DFT results

## delafossite PdCoO2 in R-3m, (11-20) surface, 4.2 Å film
GGA-PBEsol results
computed E_gap: 0.0 eV
expt.: bulk PdCoO2 (R-3m): band gap 0 eV (a metal, no gap)

## RbC2N3, film, in (100) orientation,, film thickness ~9 Å
PBE0@PBE results
computed E_gap: 6.4 eV

## ordered KCl0.5Br0.5 in P4/mmm, (110)-oriented surface, 13.1 Å thick film
HSE06@PBE results
computed E_gap: 5.7 eV

## Ru-Co-Cu-Al compound Ru2CoCuAl2 in P2/m
GGA-PBE results
computed E_gap: 0.0 eV

## InGaAlN3 (indium gallium aluminum nitride) in Cm, (010)-oriented surface, 14.7 Å thick film
HSE06@PBE results
computed E_gap: 2.4 eV

## Zr2PbSi (zirconium lead silicide) in Pmn21, (100)-oriented surface, 4.0 Å thick film
GGA-PBE results
computed E_gap: 0.0 eV

## GaPN2O in Cm, (010)-oriented surface, 8.8 Å thick film
PBE0@PBE results
computed E_gap: 5.1 eV

## ordered In0.5Ga0.5P0.5Sb0.25As0.25 in Pm
PBE0 results
computed E_gap: 1.2 eV